At the HSE06 level, HgMoF6 (R-3m) shows a calculated minimum direct band gap of 0.946 eV.

According to GW (G₀W₀@r2SCAN), InB3N4 (Cm) has a calculated minimum direct band gap of 1.717 eV.

According to GW (G₀W₀@HSE06), Al5GaP6 (P-4m2) (at 3 GPa) has a calculated minimum direct band gap of 2.423 eV.

According to r2SCANh, Ag2KSbSe3S (Cm) has a calculated minimum direct band gap of 1.612 eV.

Experimentally, SiC (cubic, F-43m) at ambient pressure has a smallest direct gap of 6.0 eV (300 K). According to r2SCAN, silicon carbide (Imm2) (at 2 GPa) has a calculated minimum direct band gap of 1.933 eV.

At the PBEsol level, SnZnCs2Cl6 (Fm-3m) shows a calculated minimum direct band gap of 2.484 eV.

Experimentally, BeO (wurtzite, P63mc) has a band gap of 10.6 eV. At the sX-LDA level, zinc blende beryllia shows a calculated minimum direct band gap of 9.348 eV.

At the HSE06 level, AgCu2PS4 (I-42m) shows a calculated minimum direct band gap of 2.631 eV.

As measured, BN (hexagonal layered, P63/mmc) has a smallest direct gap of 6.36 eV (film, 300 K, photocurrent excitation spectroscopy). At the HSE06 level, boron nitride (P-6m2) (-4.5% uniaxial strain along [1-100], other dimensions held) shows a calculated minimum direct band gap of 5.979 eV.

At the evGW0@r2SCAN level, CuLa2LiO2S2 (P-4m2) shows a calculated minimum direct band gap of 3.528 eV.

According to HSE06, ZnAgAsO4 (I-4) has a calculated minimum direct band gap of 3.406 eV.

According to HSE06, Ba2SrRuSe6 (I4/m) (remark: doubtful) has a calculated minimum direct band gap of 1.110 eV.

Measurements on Bi2OS2 (P4/nmm) find a band gap of 0.99 eV (tetragonal layered, CeOBiS2 type, powder, diffuse reflectance). According to r2SCAN, Bi2OS2 (P4/nmm) has a calculated minimum direct band gap of 1.167 eV.

At the MVS level, AlScN2 (R3m) (-2% biaxial strain in the (11-20) plane) shows a calculated minimum direct band gap of 3.703 eV.

According to HSE06, Ga2AgPTe2 (I-4m2) has a calculated minimum direct band gap of 0.959 eV.

According to evGW0@r2SCAN, Be2PN3 (Cmc21) has a calculated minimum direct band gap of 7.007 eV.